Ir3Co4 (Immm, #71), external pressure of 6 GPa; DFT-PBEsol; volume 12 Å^3/atom
TiTaAl (P63/mmc); DFT-PBEsol; wavenumber of the lowest-lying optical phonon at the Brillouin zone centre (negative if imaginary) 117.5 cm⁻¹
Na2Mn3Cl8 (R-3m), spins up-up-down; DFT-PBEsol; net spin moment 0.4 Bohr magnetons per atom
BaTi2O5 (C2/m, #12), external pressure of 4 GPa; rigid-ion Morse (force field); volume 13 Å^3/atom; vs measured: BaTi2O5 (C2/m) at ambient pressure: volume = 12.68 Å³/atom (diffraction)
TlH2N (P21/m, #11), +0.5% (001) biaxial strain; vdW-DF2; conduction-band effective mass 0.35 m₀
Mg7NiO8 (P4/mmm, #123); DFT-HSE06; net spin moment 0.1 Bohr magnetons per atom
Mo2GaC (C2/m, #12); DFT-r2SCAN; volume 13 Å^3/atom
Fe6Si (R-3m, #166), spin-paired calculation; rSCAN (remark: doubtful: it includes the strain energy of another functional's geometry); E − E_FM (reference started ferromagnetic) 885.1 meV per Fe atom
Sr2RuZnO6 (I4/m, #87); DFT-PBEsol; wavenumber of the lowest-lying optical phonon at the Brillouin zone centre (negative if imaginary) 36.18 cm⁻¹
Ti2SiGe (Pmmm, #47); PET-OMat-S (machine-learned potential); ΔE_f -0.5 eV atom⁻¹
AgCu2S2O10 (C2/m, #12); DFT-r2SCAN; lattice parameter a 7.430 Å; b lattice parameter 6.540 Å; cell length c 8.078 Å; density 4.236 g/cm³; average nearest-neighbour interatomic distance 1.565 Å; angle between the a and c axes of the conventional cell 113.5 deg
W4Ag (I4/m, #87); HISS; K_0 283 GPa